DFT results

rhombohedral HfMnO$_{3}$ (R3c, rhombohedral) by GGA-PBE => atomic volume 12.1 Å³/atom
hexagonal Ti$_{3}$SeS$_{2}$ (P-6m2, hexagonal), [0001] axis strained uniaxially by -0.5% by GFN1-xTB (tight binding) => atomic volume 16.5 Å³/atom
rhombohedral Al$_{2}$PAs (R3m, rhombohedral), -0.5% equibiaxial strain in (0001) by GGA-PBEsol => atomic volume 21.5 Å³/atom
cubic titanium dioxide (Fd-3m, cubic) by MACE-MPA-0 (machine-learned potential) => atomic volume 24.9 Å³/atom [expt.: TiO2 (P42/mnm): volume 10.39 Å³/atom (diffraction)]
rhombohedral Na$_{2}$HCl (R-3m, rhombohedral), +0.5% equibiaxial strain in (10-10) by GGA-PBEsol => atomic volume 18.3 Å³/atom
tetragonal barium indium niobate (P4/mmm, tetragonal) by GGA-PBEsol => atomic volume 14.2 Å³/atom
LiBiO3 (R-3c) by SevenNet-0 (machine-learned potential) => atomic volume 12.7 Å³/atom
monoclinic SiGe$_{3}$O$_{8}$ (C2, monoclinic), -2.4% equibiaxial strain in (010) by GGA-PBE => atomic volume 14.9 Å³/atom